DFT results

GGA-PBEsol run on WCoP2 (P63/mmc) finished: ratio of the resistivity along the least conductive direction to that along the most conductive = 1.47, electron-phonon resistivity at 300 K along the direction of highest conductivity = 20.11 uOhm cm, resistivity of a square wire of width 8 nm at 300 K = 28.8 uOhm cm
GGA-PBEsol run on PdPtCd2 (No. 123) finished: electron-phonon resistivity at 300 K along the direction of highest conductivity = 2.35 uOhm cm, ratio of the resistivity along the least conductive direction to that along the most conductive = 1.83, ρ_ph(77 K) from Ziman's resistivity formula = 0.68 uOhm cm, temperature coefficient of the phonon-limited resistivity at 300 K = 0.35 % per K, Drude scattering time τ at 300 K = 30.2 fs, plasma frequency (PBEsol) = 6.92 eV
r²SCAN run on Co8S9Cl60 (P2) finished: average volume per atom = 24.2 Å³ per atom
r2SCAN+rVV10 run on NaGe6As6 (No. 12) finished: spin polarization of the current (negative for minority spin) = 0.0 %, rms electron velocity at the Fermi level = 4.33 10⁵ m/s, min. plasma freq. over all directions = 1.74 eV, ρ × λ = 38.7 10⁻¹⁶ Ω m², product of bulk resistivity and mean free path along the most favourable axis = 24.2 10⁻¹⁶ Ω m², resistivity times electron mean free path along the axis where the product is largest = 67.9 10⁻¹⁶ Ω m²
r²SCAN run on Ca2NdAlO5 (No. 99) finished: E_f = -3.39 eV/atom
r²SCAN run on MgCrHf2N4 (No. 119) finished: average volume per atom = 10.8 Å³ per atom
r2SCAN+rVV10 run on Ba3H4I2 (No. 156) finished: net magnetization = 0.00 Bohr magnetons per atom
r²SCAN run on fluorite-type PtAl2 (No. 225) finished: E_f = -0.97 eV/atom [expt.: formation enthalpy = -252 kJ/mol (quoted from the de Boer and Pretorius compilations)]
r2SCAN+rVV10 run on Ba3CaLa8Se16 (No. 81) finished: average volume per atom = 27.8 Å³ per atom
r²SCAN run on KBN (No. 174) finished: average volume per atom = 30.1 Å³ per atom
TASK run on Zr2GeWN6 (No. 146) finished: calculated direct–fundamental bandgap difference (TASK) = 0.20 eV
r2SCAN+rVV10 run on PbBiTe4 (No. 10) finished: solar absorption efficiency of a flat surface = 33 %, −ε′/ε″ (300 nm) = 1.09, middle principal plasma frequency normalised by the highest = 0.47
r²SCAN run on FeAsS (No. 18) finished: calculated smallest valence-to-conduction band separation at the same k-point = 0.78 eV [expt.: FeAsS (P21/c): band gap = 0.78 eV]
r²SCAN run on FeB-type YPt finished: density = 10.69 g/cc, E_compound − E_competing phases = -95 meV/atom, atomization energy per atom = 6.25 eV/atom, electronic DOS g(E_F) = 0.57 per eV per atom
r²SCAN run on Li6Zr4S11 (No. 12) (remark: without LO-TO splitting) finished: highest Γ-point phonon frequency = 405 cm^-1
r2SCAN+D4 run on TaNbO5 (No. 9) (remark: without LO-TO splitting) finished: highest Γ-point phonon frequency = 951 cm^-1